DFT results

[OFR2] AlIn2N4Sc (Cmmm, orthorhombic), at 1.5 GPa: atomic volume = 11.2 Å3/atom
[r2SCAN] ZrRh2Ni (P4/mmm): atomic volume = 14.5 Å3/atom
[optB86b-vdW] N2TaTi (Pmma, orthorhombic): atomic volume = 10.3 Å3/atom
[HSEsol] Ge5Sn (Imm2, orthorhombic), +4.5% biaxial strain in the (010) plane, other dimensions held: energy relative to the unstrained structure = 47.92 meV atom⁻¹, mean in-plane stress (negative in compression) = 6.376 GPa
[PBEsol] Mg4Rh3Ni (R-3m): near-Fermi-level density of states (DOS, window half-width ≈ 0.2 eV) = 0.510 states/eV per atom, modulus of rigidity (Hill average) = 60.18 GPa, Young's modulus E in the Hill approximation = 154.8 GPa, c11 = 215.1 GPa, c12 = 80.22 GPa, c13 = 65.59 GPa
[r2SCAN] AlAs2Ga3Sb2 (R3m, rhombohedral), -2% uniaxial strain along [1-100]: energy relative to the unstrained structure = 3.118 meV atom⁻¹, σ_uniaxial (tensile > 0) = -1.941 GPa
[WC] CoIn2Zr6 (P-62m, hexagonal): near-Fermi-level density of states (DOS, window half-width ≈ 0.2 eV) = 1.320 states/eV per atom
[PBEsol] RbInSe (Cmcm), -1% uniaxial strain along [010]: energy relative to the unstrained structure = 0.439 meV atom⁻¹, σ_uniaxial (tensile > 0) = -0.429 GPa
[rev-vdW-DF2] MoCuNi2 (I4/mmm), on the lattice of MoPtNi2: near-Fermi-level density of states (DOS, window half-width ≈ 0.2 eV) = 1.305 states/eV per atom, average vF = 1.737 10⁵ m/s, maximum site-projected spin moment = 0.000 μ_B
[rev-vdW-DF2+U] CsInMo2O8 (P-3m1, trigonal): theoretical E_gap = 4.44 eV
[HSE06] AlB2-type magnesium diboride, -1.5% uniaxial strain along [11-20] (remark: doubtful: the cell isn't fully relaxed): theoretical E_gap = 0.00 eV [measured: unstrained MgB2 (P6/mmm): band gap = 0 eV (a metal, no gap)]
[mBEEF] Ca2CuNPt (P4/mmm, tetragonal): near-Fermi-level density of states (DOS, window half-width ≈ 0.2 eV) = 0.090 states/eV per atom
[PET-OMAD-S (machine-learned potential)] Nb5Ta2 (I4/mmm, tetragonal): lowest ω_opt(Γ) (< 0 if imaginary) = 38.69 1/cm
[PBEsol] AgRhRuZr (F-43m, cubic): near-Fermi-level density of states (DOS, window half-width ≈ 0.2 eV) = 1.114 states/eV per atom, average vF = 2.515 10⁵ m/s, modulus of rigidity (Hill average) = 42.09 GPa, Young's modulus E in the Hill approximation = 117.7 GPa, c11 = 210.9 GPa, c12 = 183.4 GPa
[TPSS] BCaRu2Zn2 (P4/mmm, tetragonal): near-Fermi-level density of states (DOS, window half-width ≈ 0.2 eV) = 0.665 states/eV per atom
[LDA] L12 AgPt3, -0.8% uniaxial strain along [001]: lowest ω_opt(Γ) (< 0 if imaginary) = 125.0 1/cm